Simulation summary

Compound, Symmetry, System, Theory, Remark, Result, observed
Li₃V₂O₅, No. 12, -, r²SCAN+U, -, highest magnetic moment on any atom 1.44 Bohr magnetons; saturation magnetization 0.00 T; energy by which FM order is favored over the best competing order -21 meV per magnetic atom, -
LiBaBr₃, No. 63, -, HSEsol, -, theoretical VBM–CBM gap 4.99 eV, -
Nd2O3, P-3m1, -, r²SCAN+rVV10, 4f moments left out, net magnetization 0.00 μB per atom, -
PbBr2, Fm-3m, -, HSEsol, -, formation energy per atom -0.95 eV per atom, PbBr2 (Pnma): formation enthalpy -277.4 kJ/mol (298 K)
K₃BaIrO₅, No. 1, -, DFT-r2SCAN, -, atomic volume 17.4 Å^3/atom, -
Ba₂EuI₄Br₂, No. 2, -, DFT-PBE, -, atomic volume 54.0 Å^3/atom, -
BaTaSbO₆, No. 188, -, DFT-r2SCAN, -, ρ 6.27 g cm⁻³; atomisation energy per atom 5.93 eV per atom, -
Fe(OH)Cl, No. 9, -, r²SCAN+U, -, highest magnetic moment on any atom 3.46 Bohr magnetons; saturation magnetization 0.00 T; energy by which FM order is favored over the best competing order -1 meV per magnetic atom, -
LuThPt2, C2/m, -, DFT-r2SCAN, -, ρ 14.57 g cm⁻³; ΔE vs. competing phases -8 meV atom⁻¹; atomisation energy per atom 6.76 eV per atom; N(EF) 0.62 per eV per atom, -
PtC₆Te₂, No. 164, -, r²SCAN+rVV10, -, formation energy per atom -0.08 eV per atom, -
NiRuP, No. 62, -, DFT-r2SCAN, -, atomic volume 11.7 Å^3/atom, -
molybdenum iron boride, No. 127, -, DFT-PBE, -, net magnetization 0.00 μB per atom, -
ThRuSe3, Pnma, -, r²SCAN+rVV10, -, shear modulus G 46 GPa; tensile modulus 121 GPa, -
Cr₄MnGaSi₂, No. 140, -, DFT-r2SCAN, -, atomic volume 13.2 Å^3/atom, -
Cs₄CoH₆, No. 229, -, r²SCAN+rVV10, -, formation energy per atom -0.22 eV per atom, -
CuAu₂RhO₄, No. 10, -, DFT-r2SCAN, -, atomic volume 12.3 Å^3/atom, -
Rb₂MnClF₄, No. 123, -, DFT-HSE06, -, highest magnetic moment on any atom 3.21 Bohr magnetons; saturation magnetization 0.00 T; energy by which FM order is favored over the best competing order -64 meV per magnetic atom, -
Ag₂SrO₂, No. 141, -, DFT-r2SCAN, -, atomic volume 16.7 Å^3/atom, -
chromium tetraboride, No. 58, -, DFT-PBE, -, formation energy per atom -0.31 eV per atom, -
MgZnTaN₃, No. 12, -, DFT-HSE06, -, atomic volume 10.4 Å^3/atom, -
NaMnF4, Cmm2, -, r²SCAN+U, -, atomic volume 13.0 Å^3/atom, NaMnF4 (P21/c): volume 12.78 Å³/atom (diffraction)
Mg₂H(BH₄)₃, No. 5, -, an optimally tuned hybrid, -, theoretical VBM–CBM gap 9.92 eV, -
Rb₂LiScF₆, No. 186, -, DFT-r2SCAN, -, ρ 3.74 g cm⁻³; ΔE vs. competing phases 11 meV atom⁻¹; atomisation energy per atom 4.83 eV per atom, -
cubic carnegieite NaAlSiO₄, -, -, DFT-r2SCAN, -, theoretical minimum direct band gap 5.22 eV, -
CsKCu4S4, Cmmm, -, DFT-r2SCAN, -, formation energy per atom -0.69 eV per atom, -
gamma′-Fe₃PdN, -, transition: Curie, PBE linear response, -, paramagnetic Curie temperature θp from linear-response theory 1230 K; energy width of the spin-wave dispersion from a linear-response (LR) calculation 343 meV, -
NiCrIO₆, No. 102, -, r²SCAN+U, -, atomic volume 10.5 Å^3/atom, -
silica, No. 63, -, DFT-PBE, -, formation energy per atom -2.47 eV per atom, "SiO2 (alpha, P3121): formation enthalpy -910.94 kJ/mol (298 K)"
corundum-type rhodium(III) oxide, -, -, DFT-r2SCAN, -, electronic dielectric permittivity εel (r2SCAN meta-GGA) 14.22, -
TlCu₃Se₂, No. 164, -, r²SCANh, -, theoretical VBM–CBM gap 1.54 eV, -
MoTcO₅, No. 62, -, r²SCAN+U, -, atomic volume 14.9 Å^3/atom, -
Y5Ir3, P63/mcm, -, DFT-r2SCAN, -, ρ 9.07 g cm⁻³; ΔE vs. competing phases 49 meV atom⁻¹; atomisation energy per atom 6.03 eV per atom; N(EF) 0.59 per eV per atom, -